First-principles data

Compound & Space group & Case & experiment & Functional & Result \\
\hline
IIn$_3$O$_4$ & P4/mmm & - & - & PBEsol & minimum optical phonon frequency ω$_{min}$ at the Γ point (imaginary modes negative) -158.6 cm-1 \\
AlIn$_6$N$_7$ & R3m & - & - & PET-OMat-S (machine-learned potential) & minimum optical phonon frequency ω$_{min}$ at the Γ point (imaginary modes negative) 42.82 cm-1; average lattice thermal conductivity at 300 K 44.06 W m⁻¹ K⁻¹; lattice thermal conductivity κ$_⊥$ (normal to c) at 300 K 48.09 W m⁻¹ K⁻¹; c-axis κ$_{lat}$ at 300 K 35.99 W m⁻¹ K⁻¹; κ$_l$,avg (300 K, no isotope scattering) 44.37 W m⁻¹ K⁻¹ \\
niobium gallium carbide MAX phase & P6$_3$/mmc & -1.5% equibiaxial strain in (0001) & - & r2SCAN & minimum optical phonon frequency ω$_{min}$ at the Γ point (imaginary modes negative) 82.79 cm-1 \\
SrRh3Ga2 & P6/mmm & - & - & HSE06 & minimum optical phonon frequency ω$_{min}$ at the Γ point (imaginary modes negative) 50.98 cm-1 \\
AsCaCu & P6$_3$/mmc & - & - & HISS & minimum optical phonon frequency ω$_{min}$ at the Γ point (imaginary modes negative) 83.01 cm-1 \\
M-type lutetium tantalate & - & uniaxially strained by -1.5% along [001], zero transverse strain & unstrained LuTaO4 (M'-type fergusonite, P2/a, P2/c): electronic permittivity 4.18 (ceramic, 300 K, infrared reflectivity fit) & r2SCAN & minimum optical phonon frequency ω$_{min}$ at the Γ point (imaginary modes negative) 105.8 cm-1; average ε$_∞$ 4.425; static refractive index n(0) averaged over directions 2.103 \\
GeHfN$_4$Pb$_2$ & Cm & lattice parameters set to Sn$_2$HfGeN$_4$ values & - & SevenNet-0 (machine-learned potential) & minimum optical phonon frequency ω$_{min}$ at the Γ point (imaginary modes negative) 42.62 cm-1 \\
FNa$_3$Te & Pm$\bar{3}$m & +2.4% uniaxial deformation along [111] & - & r2SCAN & minimum optical phonon frequency ω$_{min}$ at the Γ point (imaginary modes negative) 100.4 cm-1; average ε$_∞$ 3.699; static refractive index n(0) averaged over directions 1.923; birefringence (n$_e$ − n$_o$) 0.018 \\